1. LiNbO3-type MgSiO3: LDA theoretical minimum vertical band gap 4.981 eV; vs experiment: MgSiO3 (enstatite, Pbca): band gap = 8.8 eV (300 K, normal-incidence specular reflectance)
2. CaCuP (space group P63/mmc), (11-20) surface, 8.1 Å film: PBEsol theoretical minimum vertical band gap 0.724 eV
3. CdCl2 (space group R-3m, No. 166), two-dimensional structure, 1-layer-thick film: LDA theoretical minimum vertical band gap 3.696 eV; vs experiment: bulk CdCl2 (R-3m): band gap = 6.4 eV (single crystal, near-normal-incidence reflectance)
4. ordered GaAs0.5P0.5 (space group Cm, No. 8), (0 1 0) facet, slab thickness = 17.6 Å: PBE theoretical minimum vertical band gap 1.361 eV; vs experiment: GaAs0.5P0.5 (alloy, F-43m): smallest direct gap = 2.04 eV (polycrystal, 1e+17 carriers per cm³, 300 K, electroreflectance)
5. Na3VO4 (space group I-42m): HSE06 theoretical minimum vertical band gap 5.756 eV
6. ZnBi2Te4 (space group R-3m), sheet, 1 layer: HSE06 theoretical minimum vertical band gap 1.602 eV
7. ordered Ge0.5Si0.5O2 (space group Cmmm, No. 65), (0 1 0) facet, slab thickness = 9.3 Å: PBEsol theoretical minimum vertical band gap 1.697 eV
8. GeSSe (space group P3m1, No. 156): r2SCAN+D3(BJ) theoretical minimum vertical band gap 1.036 eV